DFT results

compound	space group	system	theory	remark	result	experiment
monoclinic Ti2VO5	C2/c	neutral Vac_O center (next to 3 Ti and 1 V), supercell of 32 atoms	r2SCAN+D3(BJ)	-	total spin moment ms of the cell 12 Bohr magnetons; max. atomic spin moment ms 2.013 Bohr magnetons	-
orthorhombic CaMo2O4	Cmcm	neutral O_i center, supercell of 42 atoms	DFT-PBEsol	-	DOS within ~0.4 eV of EF 0.286 states/eV per atom	-
trigonal HfTa3C2As2	P3m1	neutral V_C center (next to 3 Hf and 3 Ta), supercell of 32 atoms	DFT (r2SCAN)	-	DOS within ~0.4 eV of EF 0.322 states/eV per atom	-
trigonal ordered ZnSe0.25Te0.75	P3m1	Al_Zn center (site 2 of 4), 25% Al doping	DFT (r2SCAN)	-	a-axis length 4.361 Å; c 13.52 Å; average bond length at the dopant site (4 nearest neighbors) 2.598 Å; volumetric strain based on volume per atom 2.662 %	-
monoclinic PdNb2Te5Se	Cm	-	rVV10	-	atomic volume 27.5 Å^3/atom	-
tetragonal MgPt2Ga	P4/mmm	-	DFT-PBEsol	-	DOS within ~0.4 eV of EF 0.245 states/eV per atom	-
rhombohedral Ca4Ni	R-3m	-	DFT (LDA)	-	DOS within ~0.4 eV of EF 0.720 states/eV per atom	-
orthorhombic Ag4Sc4Cd3InAl4	Immm	-	PET-MAD-S 1.6 (machine-learned potential)	-	aggregate shear-wave velocity VS 2.313 km s⁻¹; elastic-constant Debye temperature TD 287.1 K	-
tetragonal Pt4Cu5 (001)	I4/mmm	7.6 Å thick film	DFT (r2SCAN)	-	DOS within ~0.2 eV of EF 0.884 states/eV per atom	-
monoclinic ordered BaAgCuSe0.5S1.5	Cm	-	DFT (LDA)	-	atomic volume 21.0 Å^3/atom	-
monoclinic HfVO4	P2/c	-	DFT (r2SCAN)	-	max. atomic spin moment ms 0.833 Bohr magnetons	-
rhombohedral Ba2LuBiO6	R-3	Ge_Bi center, 1 in every 4 substituted	DFT (r2SCAN)	-	a-axis length 5.989 Å; c 14.63 Å; average bond length at the dopant site (6 nearest neighbors) 1.953 Å; volumetric strain based on volume per atom -2.682 %	-
tetragonal MgMnGe (100)	P4/nmm	5.7 Å thick film	DFT-PBEsol	-	magnetic moment per atom 0.80 μ_B/atom	-
BaScAuS3	P21/m	(010) surface, 3.9 Å film	hybrid DFT (HSE06)	-	calculated smallest direct gap 3.776 eV	-
monoclinic HfTaS2Se2	C2/m	2D slab, 4-layer slab	rVV10	-	energy of cleavage 0.47 J/m²	-
monoclinic PbSnS2	P21/c	2D slab, 2-layer slab	HISS	-	calculated band-gap energy 2.02 eV	bulk PbSnS2 (Pnma): optical gap = 1.05 eV
tetragonal Sr2PtNi3Sb4	P-4m2	neutral Sb_Ni center (5-fold site), supercell of 30 atoms	DFT (r2SCAN)	-	DOS within ~0.4 eV of EF 0.443 states/eV per atom	-
tetragonal Fe3Pt (100)	I4/mmm	9.1 Å thick film	HISS	doubtful: it includes the strain energy of another functional's geometry	surface energy per unit area 1.53 J/m²	-
CoGe2	C2/m	(100) surface, 10.8 Å film	DFT (r2SCAN)	-	E_vac − EF 4.66 eV	-
rhombohedral Hf3Cu2Al7	R-3m	-	DFT-PBEsol	-	elastic constant C33 245.1 GPa; elastic constant C44 88.99 GPa; polycrystalline Poisson's ratio ν (Hill average) 0.221; polycrystalline P-wave velocity 5.721 km s⁻¹; aggregate shear-wave velocity VS 3.426 km s⁻¹; elastic-constant Debye temperature TD 448.6 K	-
NaCl-type ruthenium monohydride	-	-	hybrid DFT (HSE06)	-	DOS within ~0.2 eV of EF 0.434 states/eV per atom; average Fermi velocity 7.546 10⁵ m/s	-
hexagonal Ca3N	P63/mcm	O_N center, 1 in every 6 substituted	r2SCAN+rVV10	-	substitution energy E_sub -3.41 eV	-
honeycomb lithium iridate	-	-	DFT-PBEsol	without LO-TO splitting	top zone-centre optical mode 673 cm^-1	highest zone-centre phonon = 640 cm⁻¹ (powder, micro-Raman)
Na2ZnO2	P21/c	neutral O interstitial, 40-atom cell	hybrid DFT (HSE06)	-	calculated width of the largest electronic gap close to EF 3.154 eV; calculated highest occupied to lowest unoccupied eigenvalue gap 3.154 eV	-
tetragonal Ti5Se4	I4/m	Ta_Ti center (12-fold site), 1 in every 15 substituted	r2SCAN+SOC	-	DOS within ~0.4 eV of EF 0.685 states/eV per atom	-
ilmenite-type MgGeO3	R-3	P substituting for Mg, 1 in 8	PBEsol+SOC	-	total spin moment ms of the cell 0.999 Bohr magnetons; max. atomic spin moment ms 0.338 Bohr magnetons; magnitude of the largest atomic orbital magnetic moment 0.000 Bohr magnetons	-
VIn4	Im-3m	-	DFT (r2SCAN)	-	calculated density 6.700 g/cm3; average nearest-neighbor distance ⟨dNN⟩ 2.738 Å; a-axis length 6.324 Å; average distance from In to its 2 nearest neighbors 2.738 Å	-
RbKCaH4	I4mm	-	DFT-PBEsol	doubtful	hole effective mass mh* harmonically averaged over directions 1.898 m_0	-
TiSi7C8	Cm	P substituting for C (site 6 of 8), 1 in 16	hybrid DFT (HSE06)	-	calculated width of the largest electronic gap close to EF 1.486 eV; calculated highest occupied to lowest unoccupied eigenvalue gap 0.349 eV; total spin moment ms of the cell 1 Bohr magnetons; max. atomic spin moment ms 0.474 Bohr magnetons	-
orthorhombic InAl2AsSb2 (010)	Imm2	12.9 Å thick film	hybrid DFT (HSE06)	-	E_vac − E_CBM 4.03 eV	-
tetragonal KAgC2	P4/mmm	-	DFT (r2SCAN)	-	atomic volume 23.9 Å^3/atom	-
rhombohedral InAu2Sb	R-3m	-	HISS	-	DOS within ~0.2 eV of EF 0.375 states/eV per atom; average Fermi velocity 12.72 10⁵ m/s	-